DFT results

HgZn4Te5 (#119) | DFT-HSE06 | mean atomic volume 30.2 A^3/atom
Cu2AlInS4 (#5) | DFT-r2SCAN | mean atomic volume 19.7 A^3/atom
Y2SnTe4 (C2/m) | PET-MAD-S 1.6 (machine-learned potential) | mean atomic volume 35.8 A^3/atom
MnCoPd2Ni8 (I4mm) | MACE-MPA-0 (machine-learned potential) | mean atomic volume 11.9 A^3/atom
Bi7SbS12 (#6) | rev-vdW-DF2 | mean atomic volume 24.9 A^3/atom
MgScZr2 (#99) | DFT-r2SCAN | mean atomic volume 23.3 A^3/atom
Ca2LaSbO6 (#14) | DFT-r2SCAN | mean atomic volume 14.0 A^3/atom
InAl4PSb4 (#82) | PET-OMAD-S (machine-learned potential) | mean atomic volume 27.9 A^3/atom
W2Pt6CuAg3 (#107) | DFT-r2SCAN | mean atomic volume 15.5 A^3/atom
La8SbAs4S3 (R-3m) | MACE-MPA-0 (machine-learned potential) | mean atomic volume 28.7 A^3/atom
BaRhIn2 (Cmcm) | DFT-r2SCAN | mean atomic volume 26.1 A^3/atom
KHoS2 (#166) | PET-OMat-S (machine-learned potential) (remark: not the ground state) | mean atomic volume 25.9 A^3/atom [experiment: volume = 25.39 Å³/atom (303 K, diffraction)]
RhNi5Cu6 (#10) | DFT-PBEsol | mean atomic volume 11.1 A^3/atom
Zr3S2Te2Se2 (P1) | rev-vdW-DF2 | mean atomic volume 26.5 A^3/atom
BiTaO4 (bismuth tantalate) (#8) | DFT-HSE06 | mean atomic volume 15.3 A^3/atom [experiment: BiTaO4 (Pnna): volume = 13.72 Å³/atom (diffraction)]
TaNb2Mo7W (#8) | MACE-MPA-0 (machine-learned potential) | mean atomic volume 16.4 A^3/atom